{"compound": "PtAgIr6", "space_group": "P4/mmm", "method": "HSE06", "volume per atom [Å³/atom]": 14.5}
{"compound": "rhombohedral PtHgF6 (platinum mercury fluoride)", "space_group": "R-3", "system": "+0.8% uniaxial strain along [0001]", "method": "r²SCAN", "volume per atom [Å³/atom]": 14.1}
{"compound": "monoclinic EuI3O9", "space_group": "P2_1/c", "method": "r²SCAN", "volume per atom [Å³/atom]": 15.2}
{"compound": "trigonal Zr3Pt2NiSi3 (zirconium platinum nickel silicide)", "space_group": "P3m1", "method": "PBEsol", "volume per atom [Å³/atom]": 17.8}
{"compound": "tetragonal UPd2Sn2 intermetallic", "space_group": "I4/mmm", "method": "MACE-MPA-0 (machine-learned potential)", "remark": "doubtful: it relaxed to a cell whose proportions differ from the given one's by over 8%", "volume per atom [Å³/atom]": 22.2}
{"compound": "monoclinic CoPdTi2 intermetallic", "space_group": "Pm", "method": "PBEsol", "volume per atom [Å³/atom]": 14.1}
{"compound": "tetragonal ZrIrGa5 intermetallic", "space_group": "P4/mmm", "system": "+2% biaxial strain in the (001) plane", "method": "MACE-MPA-0 (machine-learned potential)", "volume per atom [Å³/atom]": 17.7}
{"compound": "monoclinic RbZn2I5 (rubidium zinc iodide)", "space_group": "C2", "method": "SevenNet-l3i5 (machine-learned potential)", "volume per atom [Å³/atom]": 45.0}
{"compound": "rhombohedral ordered Mg0.8Zn0.2S", "space_group": "R3m", "system": "+1.5% uniaxial strain along [11-20]", "method": "r²SCAN", "volume per atom [Å³/atom]": 22.1}
{"compound": "Co5PtCu", "space_group": "I4mm", "method": "HSE06", "remark": "doubtful: the cell isn't fully relaxed", "volume per atom [Å³/atom]": 12.4}
{"compound": "rhombohedral Sr2NI (strontium nitride iodide)", "space_group": "R-3m", "method": "PBEsol", "volume per atom [Å³/atom]": 26.0, "measured": "volume = 26.83 Å³/atom (diffraction)"}
{"compound": "BaLaTi2N5", "space_group": "P4/mmm", "system": "+1.5% uniaxial strain along [001]", "method": "PET-OMat-S (machine-learned potential)", "volume per atom [Å³/atom]": 14.6}